DFT results

Within PBE+D3(BJ), Pt3TeSe5 (space group P3m1, No. 156) is found to have a theoretical band gap of 0.00 eV.
K2Li2AsBr (space group R3m) was studied in DFT (PBE), where its formation energy equals -0.75 eV/atom.
Within optB88-vdW, wurtzite cadmium sulfide (space group P63mc, No. 186) is found to have a theoretical smallest direct gap of 1.136 eV. As measured, it has a band gap of 2.42 eV (wurtzite, at Γ).
ordered Sn2.5Si1.5C (space group Cm, No. 8) was studied in PET-OMat-S (machine-learned potential), where its formation energy equals 0.43 eV/atom.
ordered Ga0.5In0.5N (space group R3m, No. 160) was studied in MS2, where its volume equals 13.4 Å³/atom.
TaSi2C3 (space group P3m1, No. 156) was studied in PET-OMat-S (machine-learned potential), where its formation energy equals -0.02 eV/atom.
A two-dimensional structure of LaOBiS2 (strained +2% along both in-plane axes) was studied in DFT (PBE), where its ionization energy equals 5.40 eV.
InScNP (space group P3m1, No. 156) ((0001) in-plane biaxial strain of +0.75%) was studied in DFT (PBE), where its lowest optical phonon at the zone centre (negative if imaginary) equals 93.53 cm⁻¹.
Within GFN1-xTB (tight binding), PdCo3Si8 (space group Cmmm, No. 65) is found to have a volume of 14.4 Å³/atom.
Sb2S2Te (space group I4/mmm, No. 139) (under 3 GPa) was studied in DFT (PBE), where its volume equals 24.5 Å³/atom.
Within DFT (PBE), TiCu2Al (space group P4/mmm, No. 123) (remark: without LO-TO splitting) is found to have a highest zone-center phonon frequency of 321 cm-1.
Within DFT (PBE), Ta2NbCN2 (space group Pm, No. 6) (under uniaxial strain of +1.5% in the [010] direction) is found to have a density of states within about 0.2 eV of the Fermi level of 0.230 states/eV per atom, an energy relative to the unstrained cell of 4.739 meV/atom and a uniaxial stress, positive in tension of 8.488 GPa.
Within DFT (PBE), CdMnTe2 (space group C2/m, No. 12) is found to have a density of states within about 0.4 eV of the Fermi level of 0.383 states/eV per atom and a largest spin moment on one atom of 4.087 μB.
Co2NiGe6 (space group P-3m1, No. 164) was studied in DFT-LDA, where its volume equals 14.4 Å³/atom.
La5Co4HgGa15 (space group I4mm, No. 107) was studied in DFT (PBE), where its formation energy equals -0.49 eV/atom.
fcc cobalt was studied in DFT (PBE), where its elastic constant C12 equals 170.5 GPa, its elastic constant C44 equals 142.8 GPa, its largest spin moment on one atom equals 1.680 μB, its Poisson's ratio (Hill average) equals 0.293, its longitudinal speed of sound in a polycrystal equals 6.202 km/s and its transverse speed of sound in a polycrystal equals 3.355 km/s. Measurements on it find a C12 of 160 GPa (298 K), a C44 of 92 GPa (298 K) and a Poisson's ratio of 0.337 (β (fcc), 298 K). Measurements on Co (P63/mmc) find a longitudinal speed of sound of 5.73 km/s (polycrystal). Measurements on Co (cubic close-packed (fcc), nanocrystalline, Fm-3m) find an ordered moment of 1.8 μB (film, 21.6 nm, for Co, 300 K, SQUID magnetometry). Measurements on Co (fcc + hcp) find a transverse speed of sound of 2.98 km/s (polycrystal, cast, mixed 33% fcc and 67% hcp).